Computed values

Formula & Symmetry & Functional & Remark & Result & observed \\
\hline
Sc$_4$SbTe$_3$ & P6$_3$/mmc & DFT (r2SCAN) & - & shear modulus 40 GPa; Young's modulus 100 GPa & - \\
anti-Ruddlesden-Popper Sr$_4$P$_2$O & I4/mmm & QSGW & - & computed band gap 2.86 eV & - \\
ZrSe$_3$ (zirconium triselenide) & P2$_1$/m & HSE06, on r2SCAN+rVV10's cells & - & HSE06 gap's change for 1% of stretch in the plane 175 meV & - \\
TbCrSe$_3$ & Pnma & r2SCAN+rVV10 & 4f moments left out & net moment 0.00 μB/atom & - \\
Li$_2$SbSe$_3$ & P$\bar{1}$ & DFT (r2SCAN) & - & energy of formation -0.81 eV/atom & - \\
ordered YSe$_{0.5}$S$_{0.5}$(01$\bar{1}$2) & R3m & DFT (r2SCAN) & - & surface energy 0.91 J/m2 & - \\
NaAgMnTe$_2$ & P3m1 & r2SCAN+rVV10 & - & largest atomic moment 4.36 μB; magnetisation 0.00 T; lead of parallel spins over the best other order -49.9 meV per magnetic atom & - \\
omega-zirconium(10$\bar{1}$0) & - & DFT (r2SCAN) & - & surface energy 2.05 J/m2 & Zr (α (hcp), P63/mmc): mean surface energy 1.9 J/m² \\
alpha-aluminum fluoride & R$\bar{3}$c & derived from diffusion Monte Carlo on cohesion (with LDA's fixed nodes) and from the RPA on formation and cohesion (on r2SCAN's orbitals) & - & shortfall of the RPA's cohesive energy 0.25 eV per atom & - \\
FeAl (iron monoaluminide) & P4/mmm & DFT (r2SCAN) & - & shear modulus 58 GPa; Young's modulus 148 GPa & FeAl (Pm-3m): Young's modulus 260 GPa \\
Ti$_6$InSb & Pm$\bar{3}$ & DFT (r2SCAN) & - & volume 18.2 Å³/atom & - \\
Rh2Te3 & R-3c & DFT (r2SCAN) & - & computed band gap 0.00 eV & - \\
Ba2CuGe2O7 & P-421m & r2SCAN+U & - & density 5.03 g/cm³; energy above competing phases 19 meV/atom & - \\
Rb$_2$W$_2$O$_7$ (rubidium ditungstate) & C2/c & DFT (r2SCAN) & - & energy of formation -2.32 eV/atom & - \\
cubic BAs & F-43m & DFT (r2SCAN) & - & energy of formation -0.10 eV/atom & - \\
Tl$_3$S$_2$ & P2$_1$/m & hybrid DFT (HSE06) & - & computed band gap 1.19 eV & - \\
Li$_3$CuV$_4$O$_{12}$ & C2 & DFT (r2SCAN) & - & energy of formation -2.36 eV/atom & - \\
indium vanadate-I(110) & - & DFT (r2SCAN) & - & surface energy 0.46 J/m2 & - \\
Rb$_3$Hg$_4$Bi$_2$(112) & C2/m & r2SCAN+rVV10 & - & ionization energy 3.40 eV & - \\
Ca$_4$Se$_3$Cl$_2$ & C2/m & hybrid DFT (HSE06) & - & computed band gap 3.66 eV & - \\
Sr$_2$La$_2$MgMnO$_8$ & Pmm2 & DFT (r2SCAN) & - & density 5.92 g/cm³; energy above competing phases -16 meV/atom; cohesive energy 5.94 eV/atom & - \\
HfCuGa(10$\bar{1}$3) & P6$_3$/mmc & DFT (r2SCAN) & - & work function 3.88 eV & - \\
L10 MnGa(100) & - & DFT (r2SCAN) & - & surface energy 1.51 J/m2 & - \\
FePO$_4$ (iron phosphate) & Cmcm & r2SCAN+U & - & bulk modulus 111 GPa & bulk modulus 104 GPa (high-pressure neutron powder diffraction) \\